Simulation summary

Crystal	Space group	System	experiment	Functional	Remark	Result
MgGeAs2	I-42d	Ga on Ge's site	-	the study of a defect (r²SCAN, against HSE06's band edges)	-	defect formation energy at mid-gap under the most favorable growth conditions 0.34 eV
rock-salt ZrC	Fm-3m	-	shear modulus = 162 GPa, Young's modulus = 400 GPa (B1)	r²SCAN+rVV10	-	rigidity modulus 174 GPa; Young's modulus E 419 GPa
Ag2TeO3	P21/c	(100) surface	-	r²SCAN+rVV10	-	EA (semi-local DFT) 3.16 eV; semi-local DFT ionization potential (IP) 5.25 eV
MgNi4O8	R-3m	-	-	r2SCAN	-	D_calc 4.78 g/cm3; energy relative to the most stable decomposition products -8 meV atom⁻¹; cohesive energy of the solid 4.62 eV per atom
Hf3N	R-3c	-	-	r²SCAN+rVV10	-	degree of elongation of the equilibrium particle shape 1.06; flatness of the minimum-surface-energy crystal shape 1; weighted surface energy γ̄ (Wulff shape) 2.409 J m-2; formation energy E_f of 5 nm NPs -0.743 eV per atom; equilibrium crystal shape (ECS) sphericity Ψ 0.95
beta-InSe	-	selenium interstitial (Se_i)	-	the study of a defect (r²SCAN+rVV10, against HSE06's band edges)	-	defect formation energy at mid-gap under the most favorable growth conditions 0.79 eV; interstitial formation energy at mid-gap (elemental reference) 0.06 eV
BaCu4As2	R-3m	-	-	r2SCAN	-	net magnetization 0.00 μB/atom
ZnCaSe2	P-4m2	-	-	r²SCAN+rVV10	-	atomic volume 28.1 A^3/atom
W2VCrO8	C2/m	-	-	r²SCAN+U	-	atomic volume 10.8 A^3/atom
SrMg3Zn12S16	I-43m	-	-	r2SCAN	-	E_f -1.14 eV per atom
perovskite InSmO3	-	-	-	r²SCAN+rVV10	-	atomic volume 13.3 A^3/atom
MgFeC2O6	R-3	neutral iron vacancy (V_Fe)	-	r²SCAN+U	-	net magnetic moment of the vacancy supercell relative to the pristine supercell 4 Bohr magnetons
GaCuBa	P-6m2	(10-11) surface	-	r2SCAN	on the Ga side of (10−11), N next to Ba, H to Ba, Cu and Ga	dissociative chemisorption energy of NH3 with fragments on neighbouring sites at the r²SCAN level -1.33 eV
alpha-TeO2	-	-	optical gap = 3.75 eV (α)	HSE06	-	calculated energy band gap 4.18 eV
gamma-PbCsI3	-	-	-	HSE06	-	calculated minimum direct band gap 3.28 eV; calculated band gap in the presence of spin-orbit coupling 2.53 eV
CdAg2SiS4	Pmn21	(120) surface	-	r2SCAN	-	surface formation energy 0.26 J m-2
Zn16PdTh2	R3m	-	-	r2SCAN	-	D_calc 8.86 g/cm3; energy relative to the most stable decomposition products -7 meV atom⁻¹; cohesive energy of the solid 2.40 eV per atom; DOS at the Fermi level 0.27 per eV per atom
YSbSe3	P21/m	-	-	r²SCAN+rVV10	-	D_calc 5.24 g/cm3; energy relative to the most stable decomposition products 30 meV atom⁻¹; cohesive energy of the solid 4.26 eV per atom
Pt2Hf2Mg	P4/mbm	-	-	r2SCAN	-	E_f -0.97 eV per atom
Ta7CrGa8F48	P1	-	-	r2SCAN	-	atomic volume 15.5 A^3/atom
ZrY2O5	P21/c	-	-	r2SCAN	-	D_calc 4.63 g/cm3; energy relative to the most stable decomposition products 37 meV atom⁻¹; cohesive energy of the solid 7.33 eV per atom
BaSr2O3	P-3m1	-	-	r²SCAN+rVV10	-	D_calc 5.47 g/cm3; energy relative to the most stable decomposition products 20 meV atom⁻¹; cohesive energy of the solid 5.40 eV per atom
ZnRhDy	Pnma	(210) surface	-	r2SCAN	-	H adsorption energy (r2SCAN) -0.54 eV; S adsorption energy (r2SCAN) -2.181 eV; E_ads(H) − E_ads(S) (r2SCAN) 1.64 eV
Al3Ag2Y3	Cmcm	-	-	r2SCAN	-	E_f -0.45 eV per atom
AlHf3	P63/mmc	(10-10) surface	-	r2SCAN	-	surface formation energy 2.09 J m-2
SiTeS	P21/c	-	-	DD-RSH-CAM	-	calculated band gap energy Eg from DD-RSH-CAM 3.11 eV
Ba2SiTe4	P21/m	interstitial manganese (Mn_i)	-	r²SCAN+rVV10, against HSE06's band edges	-	depth of the donor charge transition level from the CBM 0.54 eV; acceptor ionization energy ΔEA from the valence band edge 1.41 eV; deepest defect energy level (above the VBM or below the CBM, whichever is closer) 0.81 eV
chalcopyrite SnZnAs2	-	-	formation enthalpy = -58.6 kJ/mol	r2SCAN	-	E_f -0.26 eV per atom
BaGeTeO6	P-6c2	-	-	HSE06	-	calculated minimum direct band gap 5.30 eV
Y5Pb3	P63/mcm	-	-	r2SCAN	-	rigidity modulus 44 GPa; Young's modulus E 107 GPa
Ga16Fe3Sc4	P4/mmm	-	-	r2SCAN	with most of the surface rearranged	degree of elongation of the equilibrium particle shape 1.06; flatness of the minimum-surface-energy crystal shape 1; weighted surface energy γ̄ (Wulff shape) 1.139 J m-2; formation energy E_f of 5 nm NPs -0.238 eV per atom; equilibrium crystal shape (ECS) sphericity Ψ 0.94
V7Pt	Im-3m	(411) surface	-	r2SCAN	-	surface formation energy 3.05 J m-2